Computed values

compound, space group, system, theory, remark, calculated energy gap [eV], observed
ordered GeS0.5Te0.5, #31, -, DSH, -, 0.8, -
ZrSiO4, #216, keeping the TiSiO4 lattice, SCAN, -, 5.4, unstrained ZrSiO4 (phase not stated): band gap = 6.5 eV
Cs2ScInTe4, #5, -, hybrid DFT (HSE06), -, 2.7, -
Be3HgS2Se2, Fmm2, -, GW (G0W0@HSE06), -, 3.4, -
AuBr3, #166, -, hybrid DFT (HSE06), doubtful, 0.3, -
Rb2LaBiTe4, #10, -, DFT-PBEsol, -, 1.4, -
LuNbO4, #13, -, LDA (VWN), -, 3.3, -
RbAlPH, #186, "(0001) biaxial strain, ε = +3%", hybrid DFT (HSE06), -, 2.9, -
YNiIn, P-62m, -, DFT-PBEsol, -, 0.0, -
Hg2SiSeS3, #1, -, LMBJ, -, 1.9, -
Al6PAs3Sb2, #115, -, MN15, -, 2.7, -
MoIr5, Cmmm, at 12 GPa, hybrid DFT (HSE06), -, 0.0, -
Mg2Al2S2Se3, #164, uniaxial [1-100] strain of -4.5%, r2SCAN0, -, 2.8, -
V6N, P-31m, on the lattice of Ti6N, optB88-vdW, -, 0.0, -
TaNb2SiC4, #156, P = 4.5 GPa, PBEsol+DMFT, -, 0.0, -
N, #71, -, rev-vdW-DF2, -, 7.0, "N2 (Pa-3): optical gap = 8.5 eV (film, 6 K, VUV absorption)"
AcF2I, #164, uniaxial [1-100] strain of -0.8%, HSE06+D3(BJ), -, 5.3, -
ZnPdCuSn, #119, -, HSEsol, -, 0.0, -
YWN3, #161, uniaxial [11-20] strain of -2%, hybrid DFT (HSE06), -, 2.3, -
ZnAl4As4Se, R3m, -, evGW0@r2SCAN, -, 2.3, -
AgInSe2, #160, -, TASK, -, 0.0, AgInSe2 (I-42d): band gap = 1.19 eV (optical transmission edge)
ordered Cs0.5Rb0.5I, #123, -, hybrid DFT (HSE06), -, 4.6, -
NaBiTi2O6, #146, -, HSE03+SOC, -, 3.7, "Bi0.5Na0.5TiO3 (rhombohedral perovskite, R3c): band gap = 3.3 eV"
Bi2TlO4F, #12, keeping the Bi2InO4F lattice, hybrid DFT (HSE06), -, 2.8, -
NaNO3, #167, keeping the AgNO3 lattice, DD-RSH-CAM, -, 9.6, -
Ca4Nb2O9, P63/m, -, DFT (LDA), -, 3.9, -
Ti3Ru, #71, "(001) biaxial strain, ε = +2%", DFT (LDA), -, 0.0, -
K2Mg2AsBi, #99, -, hybrid DFT (HSE06), -, 1.2, -
SnGe2SiO8, Cmmm, -, hybrid DFT (HSE06), -, 3.9, -
NiSnF6, R-3, -, hybrid DFT (HSE06), -, 5.4, -
ordered In0.25Al0.75Sb, #8, -, PBE0+SOC, -, 1.9, -
Rb4TeSeS4, #8, -, hybrid DFT (HSE06), -, 2.0, -